Computed values

Calculations on hexagonal Co4PtGe (space group P-6m2) with MACE-MPA-0 (machine-learned potential) yield a volume of 12.5 Å3/atom.
Calculations on trigonal Pb3SSe2 (space group P-3m1) with MACE-MPA-0 (machine-learned potential) yield a volume of 29.2 Å3/atom.
Calculations on orthorhombic ordered PtGe0.5Si0.5 (space group Pmn21) (+0.5% biaxial strain in the (010) plane) with SevenNet-l3i5 (machine-learned potential) yield a volume of 16.2 Å3/atom.
With r2SCAN, we obtain for cubic Cu3GaN (space group Pm-3m) (at 10 GPa) a volume of 11.5 Å3/atom.
Calculations on monoclinic Na3HF2 (space group C2/m) (-1.6% uniaxial strain along [100]) with PBE yield a volume of 13.1 Å3/atom.
Calculations on 27R-silicon carbide (-0.5% biaxial strain in the (0001) plane) with Vashishta (force field) yield a volume of 10.2 Å3/atom. In the lab, unstrained SiC (27-layer polytype, R3m) shows a volume of 10.34 Å³/atom (diffraction).
Calculations on InAl3P4 (space group R3m) with GFN1-xTB (tight binding) yield a volume of 22.7 Å3/atom.
Calculations on Heusler-type trimanganese silicide with PET-OMat-S (machine-learned potential) yield a volume of 11.1 Å3/atom. When it is measured, the volume is 11.67 Å³/atom (diffraction).
With PBE, we obtain for rhombohedral LaBiFe2O6 (space group R3) (-1% biaxial strain in the (0001) plane) a volume of 12.4 Å3/atom.
With PBE, we obtain for tetragonal ordered W0.75Mo0.25Ge0.25Si1.75 (space group I4mm) a volume of 13.9 Å3/atom.
With PBE, we obtain for orthorhombic Zr3WRu2Si3 (space group Amm2) (+1.5% biaxial strain in the (001) plane) a volume of 16.6 Å3/atom.
With GFN1-xTB (tight binding), we obtain for titanium dioxide-II (-1% uniaxial strain along [010]) a volume of 9.1 Å3/atom. In the lab, unstrained TiO2 (P42/mnm) shows a volume of 10.40 Å³/atom (diffraction).
Calculations on stannite CZTS with CHGNet 0.3.0 (machine-learned potential) yield a volume of 20.4 Å3/atom. In experiments on Cu2ZnSnS4 (I-4), the volume is 20.02 Å³/atom (293 K, diffraction).
With PET-OMat-S (machine-learned potential), we obtain for trigonal CdMn2SiO6 (space group P-3m1) (remark: not the ground state) a volume of 11.5 Å3/atom.
Calculations on tetragonal Pt2NCl (space group P-4m2) (-1.6% biaxial strain in the (001) plane) with PET-OMat-S (machine-learned potential) yield a volume of 15.5 Å3/atom.
With PBE, we obtain for trigonal BaMg2P2 (space group P-3m1) (+2.4% biaxial strain in the (10-10) plane) a volume of 26.3 Å3/atom.
Calculations on tetragonal SbTiO3 (space group P4mm) with rSCAN yield a volume of 13.2 Å3/atom.
Calculations on GeSiO4 (space group P21) (-1% biaxial strain in the (001) plane) with PBEsol yield a volume of 14.5 Å3/atom.
Calculations on RbNiP3O9 (space group R3) with PBE yield a volume of 15.8 Å3/atom.
With SevenNet-0+D3(BJ) (machine-learned potential), we obtain for KCdSb (space group P4/nmm) (-0.75% uniaxial strain along [110]) a volume of 31.1 Å3/atom.
Calculations on rhombohedral PbSi4C5 (space group R3m) (-1% uniaxial strain along [0001]) with PET-OMat-S (machine-learned potential) yield a volume of 11.8 Å3/atom.
Calculations on rhombohedral Sb2SSeTe (space group R3m) (-0.75% biaxial strain in the (0001) plane) with PET-MAD-S 1.6+D3(BJ) (machine-learned potential) yield a volume of 27.7 Å3/atom.
With r2SCAN, we obtain for Ba2ScTaO6 (space group Pmm2) (+3% uniaxial strain along [100]) a volume of 14.3 Å3/atom.
With PBE, we obtain for rhombohedral Ta5W2C7 (space group R-3m) (+1.5% biaxial strain in the (0001) plane) a volume of 11.2 Å3/atom.
With PBEsol, we obtain for tetragonal SmLaSb2Te2 (space group P4mm) (+0.75% biaxial strain in the (100) plane) a volume of 29.5 Å3/atom.
With PBE, we obtain for trigonal Si3Ge2Sn (space group P3m1) (+1.2% biaxial strain in the (10-10) plane) a volume of 24.8 Å3/atom.
With PBE+D4, we obtain for zinc-blende indium phosphide (space group F-43m) (-2% biaxial strain in the (001) plane) a volume of 25.1 Å3/atom. When unstrained InP (F-43m) is measured, the volume is 25.03 Å³/atom (diffraction).
Calculations on cubic RuSi2 (space group Fm-3m) with PET-MAD-S 1.6 (machine-learned potential) yield a volume of 14.8 Å3/atom.
Calculations on rhombohedral CdAl (space group R-3m) with PBEsol yield a volume of 18.8 Å3/atom.
Calculations on hexagonal TaVMo2Se8 (space group P-6m2) with optB88-vdW yield a volume of 22.0 Å3/atom.
Calculations on trigonal NbMo7N8 (space group P3m1) with PBE yield a volume of 10.2 Å3/atom.
With PET-MAD-S 1.6+D3(BJ) (machine-learned potential), we obtain for rhombohedral ScSbSe2Te (space group R3m) a volume of 26.7 Å3/atom.